At the hybrid DFT (HSE06) level, Gd2HfO5 (Cmcm) shows a theoretical band gap of 5.43 eV.
According to hybrid DFT (HSE06), Ge6AsN7 (P31c) has a theoretical band gap of 2.77 eV.
At the hybrid DFT (HSE06) level, Th3HfO8 (Pm-3m) shows a theoretical band gap of 4.70 eV.
According to hybrid DFT (HSE06), CsAlO(TeO3) (Pna21) has a theoretical band gap of 4.90 eV.
At the G0W0 from HSE06 with spin-orbit coupling level, LiTaO2 (P63/mmc) (start: HSE06) shows a theoretical band gap of 2.81 eV.
According to DFT (r2SCAN), Sc2CO (I41/amd) has a theoretical band gap of 0.00 eV.
According to DD-r2SCANH with spin-orbit coupling, Li3Zn2Be2Al3S10 (P1) has a theoretical band gap of 5.57 eV.
At the hybrid DFT (HSE06) level, Ca3Sn(CN2)4 (R3m) shows a theoretical band gap of 3.24 eV.
According to hybrid DFT (HSE06), Na2Zn3O2Se2 (C2/c) has a theoretical band gap of 2.55 eV.
Experimentally, TaP (I41md) has a band gap of 0 eV (metallic, no gap). According to DFT (r2SCAN), TaP (I41md) has a theoretical band gap of 0.00 eV.
At the hybrid DFT (HSE06) level, YCu3Al4O12 (Im-3) shows a theoretical band gap of 2.89 eV.
According to DFT (r2SCAN), Ti2Ru3Sb (P-3m1) has a theoretical band gap of 0.00 eV.
According to G0W0 with spin-orbit coupling, ZrGe8Si3Se24 (C2) has a theoretical band gap of 2.34 eV.
At the DFT (r2SCAN) level, Y16PtSi11 (P-4) shows a theoretical band gap of 0.00 eV.
In the lab, NiSb2O6 (tetragonal trirutile, P42/mnm) shows a band gap of 3.2 eV (powder, nanostructure, UV-vis absorption). According to hybrid DFT (HSE06), NiSb2O6 (P42/mnm) has a theoretical band gap of 2.97 eV.
According to r2SCAN+D4, Rh2Bi3I2 (R-3m) has a theoretical band gap of 0.00 eV.
At the r2SCANh level, Be13C5N2 (P4/mmm) shows a theoretical band gap of 2.52 eV.
At the G0W0 with spin-orbit coupling level, SrZn3Ti4O12 (Im-3) shows a theoretical band gap of 3.78 eV.
At the hybrid DFT (HSE06) level, La3Ge2Si (Pnma) shows a theoretical band gap of 0.00 eV.
At the hybrid DFT (HSE06) level, CsGa(SeO4)2 (P-3) shows a theoretical band gap of 5.35 eV.
According to r2SCAN+rVV10, FrTh2As3 (P-6m2) has a theoretical band gap of 0.96 eV.
According to hybrid DFT (HSE06), Ba6Si2O (P21/c) has a theoretical band gap of 0.33 eV.
At the HSE06+D3 level, Cs8Li5Cu3Te8 (Pm) shows a theoretical band gap of 2.32 eV.
At the DFT (r2SCAN) level, Na3Y4AgSe6S2 (P3m1) shows a theoretical band gap of 1.46 eV.
At the hybrid DFT (HSE06) level, Si2BAs (I-42d) shows a theoretical band gap of 0.63 eV.
According to hybrid DFT (HSE06), BaPbCo2Fe2F12 (Cc) has a theoretical band gap of 3.45 eV.
At the hybrid DFT (HSE06) level, ThMg2P2 (P-3m1) shows a theoretical band gap of 0.00 eV.
At the DFT (r2SCAN) level, Cs11La13N2S23 (Pm) shows a theoretical band gap of 1.47 eV.
At the r2SCAN+U level, Ba6Cm2Mo3O18 (R-3) shows a theoretical band gap of 1.43 eV.
Experimentally, MgF2 (P42/mnm) has a band gap of 12.4 eV (reflectance). According to hybrid DFT (HSE06), rutile magnesium fluoride has a theoretical band gap of 9.47 eV.
At the DFT (r2SCAN) level, YFeSi (P4/nmm) shows a theoretical band gap of 0.00 eV.
According to DFT (r2SCAN), TaIr3Pd2 (P-3m1) has a theoretical band gap of 0.00 eV.